Computed values

PBE gives NiCo3B2 in Fmm2, orthorhombic a DOS within ~0.2 eV of EF of 1.204 states/eV per atom, a spin polarization near the Fermi level of -52.89 % and a maximum atom-resolved spin moment of 0.878 Bohr magnetons. PBE gives the chromium orthoniobate (110) surface in I41md, tetragonal (slab thickness = 4.7 Å) an electron affinity (EA) of 5.0 eV. vdW-DF-cx gives an isolated sheet of germanium monoarsenide a calculated energy gap of 1.5 eV. PBEsol gives the (11-20) surface of Al2AsSb in R3m (4.2 Å film) an electron affinity (EA) of 3.8 eV. PBEsol+D3(BJ) predicts that alpha-tin(II) oxide has a V/N of 16 Å3/atom. In the lab, it shows a volume of 17.48 Å³/atom (diffraction). r2SCAN gives the neutral point defect V_O (3-fold site) in AlInO3 in P63/mmc, hexagonal (30-site supercell, all Δμ = 0 relative to the elemental phases) (remark: doubtful: it includes the strain energy of another functional's geometry) an E_form of 6.9 eV. PBEsol predicts that rock-salt lanthanum monoselenide in Fm-3m, cubic has a DOS within ~0.2 eV of EF of 0.578 states/eV per atom and an average Fermi velocity of 7.041 10⁵ m/s. PBEsol gives Al12Mo in Im-3, cubic a DOS within ~0.4 eV of EF of 0.319 states/eV per atom. LDA gives Zn substituting for Ga (site 2 of 4) in Ga4Se3S in P3m1 (1 in 16) a calculated largest energy gap near the Fermi level of 0.500 eV and a calculated highest occupied to lowest unoccupied eigenvalue gap of 0.000 eV. HSE06@PBE gives the neutral point defect Ge_Mg in magnesium metagermanate in R32, rhombohedral (40-atom host supercell) a calculated largest energy gap near the Fermi level of 2.955 eV and a calculated highest occupied to lowest unoccupied eigenvalue gap of 1.791 eV. Measurements on undoped MgGeO3 (Pbca) find an optical gap of 5.68 eV (polycrystal, 295 K, diffuse reflectance). PET-MAD-S 1.6 (machine-learned potential) gives TiNbSi4 in F222 an incompressibility of 147 GPa. PBEsol gives the WTiGe (10-10) surface in P-62m, hexagonal (slab thickness = 12.1 Å) a DOS within ~0.2 eV of EF of 0.780 states/eV per atom. HSE06@PBE predicts that the w-boron nitride (11-20) surface in P63mc, hexagonal (slab thickness = 8.9 Å) has an electron affinity (EA) of 2.2 eV. Experimentally, BN (cubic, F-43m) has an electron affinity of -0.3 eV. LDA predicts that the neutral point defect Mo_S (site 3 of 3) in MoWS3Te in P3m1, trigonal (24-site supercell, all Δμ = 0 relative to the elemental phases) (remark: doubtful: it includes the strain energy of another functional's geometry) has an E_form of 6.1 eV. PBE predicts that NiCo3MoV in C2, monoclinic (remark: doubtful) has a total magnetic moment per atom of 0.3 μ_B/atom. PBEsol gives the point defect Sn_In in indium trifluoride in R-3c, rhombohedral (1 of 8 replaced) an energy of substitution of 1.0 eV. PBE0@PBE gives an isolated sheet of ZnSn5O6 in Pmm2, orthorhombic (N = 2 layers) (remark: doubtful) an ionization energy of 4.9 eV. r2SCAN gives the δ-tungsten mononitride (11-20) surface (slab thickness = 10.0 Å) a DOS within ~0.2 eV of EF of 0.415 states/eV per atom. PBE gives the MgAgAs-type SnAuLu (110) surface (slab thickness = 7.1 Å) an E_vac − EF of 4.2 eV. PBE gives a neutral Pt vacancy in a sheet of PtS2 (under +2% of biaxial strain in its plane, 36-atom cell, S-rich) (remark: doubtful: it includes the strain energy of another functional's geometry) an E_form of 2.9 eV. r2SCAN predicts that the (10-10) surface of ThRh2 in P63/mmc (4.0 Å film) has a DOS within ~0.2 eV of EF of 0.966 states/eV per atom. PBEsol gives In2GaAsP2 in Cc a calculated energy gap of 0.6 eV. PET-MAD-S 1.6 (machine-learned potential) gives zinc-blende ZnS a V/N of 20 Å3/atom. Experimentally, it has a volume of 19.84 Å³/atom (diffraction). PBE+D3(BJ) gives the point defect As_Se (next to 3 Ti) in PtTiSe4 in P-3m1, trigonal (1 of 16 replaced) a DOS within ~0.4 eV of EF of 0.271 states/eV per atom.